Task: estimate the HSE result for the Cl_S defect (site 2 of 3) in Cd6S5Se [P1] (site fraction 1/15).
Answer: calculated maximum gap around the Fermi energy 1.841 eV and calculated energy gap between occupied and unoccupied states 0.000 eV

Task: estimate the optB86b-vdW result for the I_S defect (next to 1 Bi and 2 Sc) in Bi2ScS4Cl [C2/m] (site fraction 1/12).
Answer: calculated maximum gap around the Fermi energy 1.356 eV and calculated energy gap between occupied and unoccupied states 0.000 eV

Task: estimate the HSE result for the Bi_Ta defect in NaBa3TaO6 (sodium barium tantalum oxide) [R-3c] (site fraction 1/4).
Answer: calculated maximum gap around the Fermi energy 4.101 eV and calculated energy gap between occupied and unoccupied states 4.101 eV

Q: What does r2SCAN+rVV10 give for the H_O defect (3-fold site) in orthorhombic CuGeO3 [Pmma] (site fraction 1/18) (remark: not the ground state)?
A: The calculated maximum gap around the Fermi energy is 0.509 eV and the calculated energy gap between occupied and unoccupied states is 0.292 eV.
When undoped CuGeO3 (Pmma) is measured, the optical gap is 3.5 eV (roughly, at an unstated temperature, from the absorption edge).

Q: What does N12-SX give for a neutral Ar interstitial in K2Cd3SnP4 [P1] (30-atom cell)?
A: The calculated maximum gap around the Fermi energy is 0.244 eV and the calculated energy gap between occupied and unoccupied states is 0.244 eV.

Task: estimate the DD-r2SCANH result for the Te_i^0 defect in ZnCdSeTe [I212121] (32-atom supercell).
Answer: calculated maximum gap around the Fermi energy 1.195 eV and calculated energy gap between occupied and unoccupied states 1.195 eV

Task: estimate the B1WC result for HfSnSSe3 [P3m1].
Answer: calculated maximum gap around the Fermi energy 1.099 eV and calculated energy gap between occupied and unoccupied states 1.099 eV

Q: What does HSE give for a freestanding sheet of CrPO5?
A: The calculated maximum gap around the Fermi energy is 3.778 eV, the calculated energy gap between occupied and unoccupied states is 3.778 eV and the max. atomic spin moment ms is 0.931 μ_B.

Task: estimate the HSE result for the Cl_F defect (site 1 of 3) in monoclinic ScNa3F6 (site fraction 1/24).
Answer: calculated maximum gap around the Fermi energy 7.703 eV and calculated energy gap between occupied and unoccupied states 7.703 eV

Q: What does RS-DDH give for Ag substituting for Cd (site 2 of 3) in Cd3PI3 [Pm] (1 in 12)?
A: The calculated maximum gap around the Fermi energy is 1.254 eV, the calculated energy gap between occupied and unoccupied states is 1.237 eV, the M_tot per cell is 1 μ_B and the max. atomic spin moment ms is 0.407 μ_B.

Q: What does r2SCAN+rVV10 give for a neutral Li interstitial in Zr3Ni4Sb2As2 [Fmm2] (33-atom cell)?
A: The calculated maximum gap around the Fermi energy is 0.575 eV and the calculated energy gap between occupied and unoccupied states is 0.000 eV.

Task: estimate the PBE0 result for the V_O^0 defect in MnO (manganese oxide) [R-3m] (-3.6% biaxial strain in the (0001) plane, 28-atom supercell).
Answer: calculated maximum gap around the Fermi energy 3.188 eV, calculated energy gap between occupied and unoccupied states 3.188 eV, M_tot per cell 0.000 μ_B and max. atomic spin moment ms 4.499 μ_B
Experimentally, undoped MnO (Fm-3m) has a band gap of 3.6 eV (298 K).

Q: What does GW (G0W0@r2SCAN) give for K2NaMnCl6 (potassium sodium manganese chloride) [I4/m] (remark: doubtful)?
A: The calculated maximum gap around the Fermi energy is 2.876 eV.

Q: What does SCAN give for the Hg_Cu defect in Cu2BaGeSe4 [P3121] (site fraction 1/6)?
A: The calculated maximum gap around the Fermi energy is 0.268 eV and the calculated energy gap between occupied and unoccupied states is 0.000 eV.
In the lab, undoped Cu2BaGeSe4 (P3121) shows a band gap of 1.88 eV (powder).

Task: estimate the HSE result for the Ge_Zn defect in Zn2SiO4-II (site fraction 1/8).
Answer: calculated maximum gap around the Fermi energy 3.114 eV and calculated energy gap between occupied and unoccupied states 3.114 eV
As measured, undoped Zn2SiO4 (willemite, R-3) has a band gap of 5.4 eV.

Q: What does HSE give for S substituting for Se (5-fold site) in BaBiSe3 [P-1] (1 in 18)?
A: The calculated maximum gap around the Fermi energy is 1.480 eV and the calculated energy gap between occupied and unoccupied states is 1.480 eV.
In the lab, undoped BaBiSe3 (orthorhombic BaBiSe3 type, P212121) shows a band gap of 0.9 eV (powder, 300 K, diffuse reflectance).

Task: estimate the r²SCAN result for the V_Ac^0 defect in a sheet of Ac2SiBr2 (35-atom supercell).
Answer: calculated maximum gap around the Fermi energy 0.487 eV and calculated energy gap between occupied and unoccupied states 0.000 eV

Task: estimate the HSE06+D3(BJ) result for ZnSb2Te [R3m].
Answer: calculated maximum gap around the Fermi energy 0.333 eV and calculated energy gap between occupied and unoccupied states 0.333 eV

Task: estimate the BEEF-vdW result for SiSb4Te7 [P-3m1].
Answer: calculated maximum gap around the Fermi energy 0.407 eV and calculated energy gap between occupied and unoccupied states 0.407 eV

Q: What does HSE give for the Bi_Se defect (site 2 of 3) in Cd6S2Se3Te [Cm] (site fraction 1/9)?
A: The calculated maximum gap around the Fermi energy is 0.718 eV, the calculated energy gap between occupied and unoccupied states is 0.718 eV, the M_tot per cell is 1 μ_B and the max. atomic spin moment ms is 0.318 μ_B.

Task: estimate the r²SCAN result for the V_In^0 defect (site 1 of 2) in InGaAlSb3 (indium gallium aluminum antimonide) [Pm] (48-atom supercell).
Answer: calculated maximum gap around the Fermi energy 0.355 eV and calculated energy gap between occupied and unoccupied states 0.000 eV

Q: What does HSE give for the Na_Sr defect in double perovskite NbAlSr2O6 (7.14% Na-doped) (remark: doubtful: differences from other cells or methods may come from unequal k-meshes, smearings or other settings)?
A: The calculated maximum gap around the Fermi energy is 4.510 eV.

Task: estimate the GW (G0W0@r2SCAN) result for AgZnGaS3 (silver zinc gallium sulfide) [Cm].
Answer: calculated maximum gap around the Fermi energy 2.012 eV and calculated energy gap between occupied and unoccupied states 2.012 eV

Q: What does DD-r2SCANH give for ilmenite SnZnO3?
A: The calculated maximum gap around the Fermi energy is 4.369 eV and the calculated energy gap between occupied and unoccupied states is 4.369 eV.
As measured, SnZnO3 (R-3) has a band gap of 3.7 eV (powder, optical absorption).

Task: estimate the DSH result for delafossite CuScO2 [R-3m].
Answer: calculated maximum gap around the Fermi energy 4.522 eV and calculated energy gap between occupied and unoccupied states 4.522 eV
In experiments on CuScO2 (R-3m), the optical gap is 3.88 eV (3-layer polytype, powder, UV-vis absorption spectra).

Task: estimate the HSE result for the V_Te^0 defect (site 2 of 2) in Hg4SeTe3 [Pmn21] (32-atom supercell).
Answer: calculated maximum gap around the Fermi energy 0.586 eV and calculated energy gap between occupied and unoccupied states 0.586 eV

Q: What does RS-DDH give for the S_O defect (site 5 of 6) in monoclinic Nb2SrO6 (site fraction 1/24)?
A: The calculated maximum gap around the Fermi energy is 3.515 eV and the calculated energy gap between occupied and unoccupied states is 3.515 eV.
Experiment gives undoped Nb2SrO6 (P21/c) a band gap of 4.18 eV (powder, UV-vis diffuse reflectance absorption edge).

Q: What does DD-PBE0 give for the Y_Tl^0 defect (site 1 of 2) in AcYTl2Se4 (actinium yttrium thallium selenide) [P2/m] (32-atom supercell) (remark: doubtful: the moment doesn't fit the electron count, so bands are partly filled on this k-mesh)?
A: The calculated maximum gap around the Fermi energy is 1.513 eV, the calculated energy gap between occupied and unoccupied states is 0.000 eV, the M_tot per cell is 1 μ_B and the max. atomic spin moment ms is 0.080 μ_B.

Q: What does r2SCAN+D3(BJ)-ATM give for Cd7S6Se [R3m]?
A: The calculated maximum gap around the Fermi energy is 1.181 eV and the calculated energy gap between occupied and unoccupied states is 1.181 eV.

Q: What does HSE give for vanadium at the Mo position in majindeite (Mo3Mg2O8) (site fraction 1/6) (remark: doubtful: the cells may differ in a second way, such as a distortion that only some of them made, so their differences needn't come from the stated change)?
A: The calculated maximum gap around the Fermi energy is 1.151 eV and the calculated energy gap between occupied and unoccupied states is 1.151 eV.

Task: estimate the r²SCAN result for UO3 [P212121].
Answer: calculated maximum gap around the Fermi energy 2.227 eV and calculated energy gap between occupied and unoccupied states 2.227 eV
Measurements on UO3 (phase not stated) find a band gap of 2.3 eV.

Q: What does GGA-PBEsol give for InMn2GaO6 (indium manganese gallium oxide) [R3]?
A: The calculated maximum gap around the Fermi energy is 0.705 eV and the calculated energy gap between occupied and unoccupied states is 0.124 eV.